Calculated properties

Formula & Space group & Method & Result & measured \\
\hline
InAl2N3 & I-4m2, tetragonal & DFT-PBE & hole mass (harmonic mean over directions) 0.509 m_e & - \\
NbTaW2 & Cmm2 & PET-OMat-S (machine-learned potential) & energy of formation -0.04 eV per atom & - \\
antifluorite Li2Te & Fm-3m & DFT-PBE & volume 23.2 Å³ per atom & volume = 22.93 Å³/atom (diffraction) \\
LiBaBi & P6_3/mmc, hexagonal & DFT-PBEsol & mean electron mass 0.31 electron masses & - \\